DFT (PBEsol) gives the tantalum gallium germanide Ta₂GaGe (P6₃/mmc, No. 194) an average volume per atom of 18 Å³ per atom. hybrid DFT (HSE06) predicts that RbCdCl₂Br (P4/mmm, No. 123) has an average volume per atom of 31 Å³ per atom. r²SCAN+rVV10 gives V2Mo5 (C2/m) an average volume per atom of 15 Å³ per atom. DFT (r2SCAN) gives the Cr-Fe-Co compound Cr₁₀FeCo (I4/mmm, No. 139) (remark: doubtful) an average volume per atom of 11 Å³ per atom. As measured, unstrained TiNBr (Pmmn) has a volume of 18.26 Å³/atom (diffraction). DFT (LDA) predicts that TiNBr (R3̄m, No. 166) (under biaxial strain of +1.5% in the (0001) plane) has an average volume per atom of 16 Å³ per atom. rev-vdW-DF2 predicts that the indium hafnium selenide In₂HfSe₃ (P2₁/m, No. 11) has an average volume per atom of 27 Å³ per atom. hybrid DFT (HSE06) predicts that LaAlTeSe (Pm) (-2.25% uniaxial strain along [010]) has an average volume per atom of 27 Å³ per atom. MACE-MPA-0 (machine-learned potential) gives ordered PbSe₀.₅S₀.₅ (P4/mmm, No. 123) (under biaxial strain of +1.5% in the (001) plane) an average volume per atom of 30 Å³ per atom. When Bi2Se3 (R-3m) at ambient pressure is measured, the volume is 28.38 Å³/atom (diffraction). vdW-DF2 predicts that the bismuth selenide Bi₂Se₃ (C2/m, No. 12) (2 GPa) has an average volume per atom of 31 Å³ per atom. r²SCAN+rVV10 gives the titanium tantalum tin selenide TiTa₂SnSe₈ (P2/m, No. 10) an average volume per atom of 24 Å³ per atom. hybrid DFT (HSE06) gives the Ta-Co-Mo compound Ta₅Co₄Mo (P4/mmm, No. 123) an average volume per atom of 14 Å³ per atom. DFT (r2SCAN) gives Y2SiMoO8 (I-4) an average volume per atom of 12 Å³ per atom. Measurements on unstrained RhGa (Pm-3m) find a volume of 13.55 Å³/atom (diffraction). DFT (PBEsol) gives the Rh-Ga compound RhGa (P2₁3, No. 198) (under biaxial strain of +2% in the (001) plane) an average volume per atom of 14 Å³ per atom. MACE-MPA-0 (machine-learned potential) gives Ru7Al3 (C2/m) (at 2 GPa) an average volume per atom of 14 Å³ per atom. DFT (PBEsol) predicts that the Fe-Pt-Pd compound Fe₆PtPd (Cm, No. 8) has an average volume per atom of 12 Å³ per atom. Experimentally, AlN (P63mc) at ambient pressure has a volume of 10.43 Å³/atom (diffraction). DFT (PBEsol) gives cubic AlN (F4̄3m, No. 216) (9 GPa) an average volume per atom of 10 Å³ per atom. DFT (PBEsol) gives Y₃As₂Bi (P3̄m1, No. 164) an average volume per atom of 26 Å³ per atom. hybrid DFT (HSE06) predicts that ordered Cs₀.₅Rb₁.₅PdH₄ (P4̄, No. 81) (1 GPa) has an average volume per atom of 21 Å³ per atom. PET-OMat-S (machine-learned potential) gives ordered GeSe₀.₅S₁.₅ (Pmc2₁, No. 26) an average volume per atom of 21 Å³ per atom. DFT (PBEsol) predicts that CaSnC₂O₆ (R3̄, No. 148) has an average volume per atom of 13 Å³ per atom. BEEF-vdW predicts that the Fe-Zn-Al compound Fe₂ZnAl (I4/mmm, No. 139) (moments aligned ferromagnetically) has an average volume per atom of 13 Å³ per atom. hybrid DFT (HSE06) predicts that ordered MgSe₀.₁₂₅Te₀.₈₇₅ (Pmm2, No. 25) (ε_[010] = +3%, uniaxial) has an average volume per atom of 33 Å³ per atom. DFT (PBEsol) gives ordered Zn₂.₅Cd₀.₅BPO₇ (P1, No. 1) an average volume per atom of 11 Å³ per atom. DFT (PBEsol) predicts that the barium antimonide BaSb₃ (P2₁/c, No. 14) has an average volume per atom of 35 Å³ per atom.